crystal & symmetry & case & theory & remark & result & experimental value \\
\hline
Si5C3Ge2 & Imm2 & +3% biaxial strain in the (001) plane, other dimensions held & SCAN & - & density of states within about 0.2 eV of the Fermi level 0.079 states/eV per atom & - \\
NaGaSSe & P3m1 & - & PBE+D3 & - & density of states within about 0.2 eV of the Fermi level 0.586 states/eV per atom & - \\
Mn2Co2N & P4/mmm & +1% biaxial strain in the (110) plane & DFT-PBEsol & - & density of states within about 0.2 eV of the Fermi level 1.308 states/eV per atom; spin polarisation near the Fermi level 3.76 %; largest spin moment on one atom 1.822 μB; energy relative to the unstrained cell 1.532 meV/atom; mean in-plane stress, positive in tension 3.104 GPa & - \\
Ge3Sn & R3m & - & DFT-PBE & doubtful & density of states within about 0.2 eV of the Fermi level 0.075 states/eV per atom & - \\
CrNiAs & P-62m & +2.25% shear strain between [11-20] and [1-100] & revPBE & - & density of states within about 0.2 eV of the Fermi level 0.358 states/eV per atom; spin polarisation near the Fermi level 13.03 %; largest spin moment on one atom 3.400 μB; energy relative to the unstrained cell 1.267 meV/atom; shear stress 1.281 GPa & unstrained CrNiAs (P-62m): ordered moment = 1.25 μB (powder, for Cr, neutron diffraction) \\
InAlO3 & Pm-3m, #221 & - & DFT-PBE & - & density of states within about 0.2 eV of the Fermi level 0.245 states/eV per atom & - \\
Ba2TiNbO6 & P4/mmm, #123 & on the lattice of Sr2TiNbO6 & DFT-PBEsol & doubtful: the k-mesh, or the interpolation on it, may be too coarse & density of states within about 0.2 eV of the Fermi level 0.183 states/eV per atom & - \\
ScH2Cl & P6/mmm, #191 & - & DFT (r2SCAN) & - & density of states within about 0.2 eV of the Fermi level 0.063 states/eV per atom & - \\
HfTaSi2 & R-3m & -1% uniaxial strain along [11-20] & DFT-PBEsol & - & density of states within about 0.2 eV of the Fermi level 0.538 states/eV per atom; mean Fermi velocity 4.713 10⁵ m/s; energy relative to the unstrained cell 0.508 meV/atom; uniaxial stress, positive in tension -0.876 GPa & - \\
LaPb3 & Pm-3m, #221 & - & rev-vdW-DF2 & doubtful & density of states within about 0.2 eV of the Fermi level 0.646 states/eV per atom; mean Fermi velocity 5.418 10⁵ m/s & - \\
Au3Sn & P-6m2, #187 & - & DFT (r2SCAN) & - & density of states within about 0.2 eV of the Fermi level 0.299 states/eV per atom; mean Fermi velocity 12.04 10⁵ m/s & - \\
Ga2NP & P3m1, #156 & +1% biaxial strain in the (0001) plane & DFT-PBE & - & density of states within about 0.2 eV of the Fermi level 0.081 states/eV per atom; energy relative to the unstrained cell 2.126 meV/atom; mean in-plane stress, positive in tension 2.054 GPa & - \\